Computed values

Task: estimate the revPBE0 result for an As-on-Bi substitution in rhombohedral double perovskite Ba₂BiTaO₆ (substituted fraction x = 1/7) (remark: doubtful: the cell isn't fully relaxed).
Answer: calculated max. energy gap near E_F 4.789 eV and calculated gap between the highest occupied and lowest unoccupied levels 4.789 eV
Experimentally, Ba2BiTaO6 (R-3) has a band gap of 3.2 eV (film, 40 nm, optical absorption).